First-principles data

formula	symmetry	case	experimental value	method	remark	result
Sr₂Ni₅PdSn	Cm, no. 8	-	-	optB86b-vdW	-	mean density of states in a window of roughly ±0.4 eV centred on E_F 1.066 states/eV per atom
Pt₉Pd₂Sb	P4/mmm, no. 123	neutral Vac(Pt) (site 2 of 4), 24-atom cell	-	r2SCAN	-	mean density of states in a window of roughly ±0.4 eV centred on E_F 1.031 states/eV per atom
ordered AlAs₀.₂Sb₀.₈	I-4, no. 82	P(Sb), 1 in 16	-	MS1	doubtful: it includes the strain energy of another functional's geometry	substitutional energy -0.7 eV
Ta4V2MnCo5	Amm2	-	-	SevenNet-0 (machine-learned potential)	-	polycrystalline shear wave velocity 1.958 km/s; Debye characteristic temperature from elastic data 277.6 K
ordered In₀.₅Ga₀.₅P₀.₅Sb₀.₅	Cm, no. 8	(010)-oriented surface, 10.6 Å film	-	HSE06	-	E_vac − E_CBM 3.9 eV
MnCo₃Ga₄	P4/mmm, no. 123	Ir(Co) (8-fold site), 1 in 12	-	r2SCAN+rVV10	doubtful: the cells may be in different spin or electronic states, so their differences needn't come from the stated change	substitutional energy -0.6 eV
Sc3AlO6	C2/m	Ti substituting for Sc (5-fold site), 1 in 12	-	HSE06	-	computed largest energy gap near the Fermi level 3.005 eV; computed E_gap (HOMO-LUMO) 3.005 eV; total spin moment per cell 1 μB; maximum atom-resolved spin moment 0.722 μB
TbCuAs₂	P4/nmm, no. 129	neutral Vac(Tb), 32-atom cell	-	PBEsol	-	mean density of states in a window of roughly ±0.4 eV centred on E_F 1.675 states/eV per atom; electron spin polarization in an energy window around E_F -78.39 %; total spin moment per cell 41.98 μB; maximum atom-resolved spin moment 5.942 μB
ε-molybdic anhydride	-	Ga(Mo), 1 in 8	undoped MoO3 (Pnma): band gap = 2.9 eV	HSE06	-	computed largest energy gap near the Fermi level 3.051 eV; computed E_gap (HOMO-LUMO) 3.051 eV; total spin moment per cell 1 μB; maximum atom-resolved spin moment 0.370 μB
HgHI	P1, no. 1	2D sheet, 2 layers	-	HSEsol	-	E_vac − E_CBM 4.2 eV
Ca₂La₄As₃N₂	I4/mmm, no. 139	neutral Vac(As) (8-fold site), 33-atom cell, from the pure elements	-	PBEsol	-	E_f 3.8 eV
ordered Hg₀.₄Zn₀.₆Se₀.₆Te₀.₄	Cm, no. 8	Fe(Zn) (site 1 of 3), 1 in 9	-	PBEsol	-	total spin moment per cell 4.074 μB; maximum atom-resolved spin moment 3.089 μB
ordered Sn₀.₄Ge₀.₆	C2/m, no. 12	neutral Liᵢ, 30-atom cell, Ge-rich	-	PBEsol	-	E_f -0.1 eV
In3Al2As5	C2/m	neutral As vacancy (site 1 of 3), 30-atom cell, from the pure elements	-	r2SCAN	-	E_f 0.0 eV
Hf₃NbS₈	P-3m1, no. 164	neutral Nbᵢ, 36-atom cell, from the pure elements	-	r2SCAN+rVV10	doubtful: it includes the strain energy of another functional's geometry	E_f -1.7 eV
anti-ReO3 tricopper nitride	-	As(Cu), 16.7% As	-	r2SCAN	-	avg. dopant–NN distance (2 neighbors) 2.485 Å; relative change in mean atomic volume 6.024 %
YAsS	Pnma, no. 62	(010)-oriented surface, 3.8 Å film	-	LDA	-	VBM depth below vacuum 5.3 eV
MgTiNi	P4/nmm	-	-	HSE06	doubtful: it includes the strain energy of another functional's geometry	ΔH_f -0.2 eV atom⁻¹
Hg2NbF6	P-31m	(10-10) surface, 8.7 Å film	-	r2SCAN	-	surface energy 0.2 J m-2
ordered Mg₀.₄Cd₀.₆Se	I-4m2, no. 119	Bi(Se) (site 1 of 3), 1 in 25	-	DD-PBE0	doubtful	computed largest energy gap near the Fermi level 0.917 eV
Nb₆CrGa₂	P31m, no. 157	Cd(Ga), 1 in 6	-	OFR2	doubtful: it includes the strain energy of another functional's geometry	substitutional energy 2.1 eV
MgLaSi₂	I4₁/amd, no. 141	-	-	HSE06	-	mean density of states in a window of roughly ±0.4 eV centred on E_F 0.191 states/eV per atom
MoAl	Fd-3m, no. 227	-	-	PET-MAD-S 1.6 (machine-learned potential)	-	cell volume per atom 15 A^3/atom
Mg₃La₄Co₂	P2/m, no. 10	neutral Vac(La) (15-fold site), 36-atom cell	-	HSE06	-	mean density of states in a window of roughly ±0.4 eV centred on E_F 0.684 states/eV per atom
PdCoGe	P4/nmm, no. 129	-	-	r2SCAN+rVV10	-	total magnetic moment per atom 0.3 Bohr magnetons per atom
K₄AgCl₅	I4, no. 79	(100)-oriented surface, 14.3 Å film	-	r2SCAN	-	E_vac − E_CBM 1.7 eV
Ru₃Co	P6₃/mmc, no. 194	(10-10)-oriented surface, 9.1 Å film	-	mBEEF	-	mean density of states in a window of roughly ±0.2 eV centred on E_F 0.974 states/eV per atom; electron spin polarization in an energy window around E_F 20.65 %; maximum atom-resolved spin moment 1.631 μB
tetragonal lanthanum orthovanadate	-	Sc(V), 1 in 6	undoped LaVO4 (monoclinic monazite, P21/c): band gap = 3.5 eV (powder)	r2SCAN	-	computed largest energy gap near the Fermi level 3.190 eV; computed E_gap (HOMO-LUMO) 0.000 eV
Mo₃GeSi₅	Imm2, no. 44	(010)-oriented surface, 4.8 Å film	-	PET-OMAD-S (machine-learned potential)	-	surface energy 2.8 J m-2
SrCa₅Se₆	C2/m, no. 12	(010)-oriented surface, 6.3 Å film	-	HSE06	-	VBM depth below vacuum 4.5 eV
ScCr₂Te₄	C2/m, no. 12	-	-	PBEsol+DMFT	-	maximum long-time d-shell magnetic moment in the paramagnetic phase 3.584 μB; largest instantaneous d-shell magnetic moment 3.772 μB
Fe₂CoPt	I-4m2, no. 119	(100)-oriented surface, 3.6 Å film	-	PBEsol+DMFT	-	maximum long-time d-shell magnetic moment in the paramagnetic phase 2.781 μB; largest instantaneous d-shell magnetic moment 2.923 μB